Computed values

Formula, Space group, Case, Theory, Computed bandgap [eV], observed
ZrGaInAl, Pmmm, -, r2SCAN, 0.00, -
TaRuIrCo, No. 47, -, PBEsol, 0.00, -
Zn5Si, No. 189, at the lattice parameters of Cu5Si, HSE06, 0.00, -
Ca3Ti2O7, No. 139, at the lattice parameters of Sr3Ti2O7, GW (G₀W₀@r2SCAN), 3.68, "unstrained Ca3Ti2O7 (Cmc21): band gap = 3.94 eV (single crystal, 300 K, optical absorption)"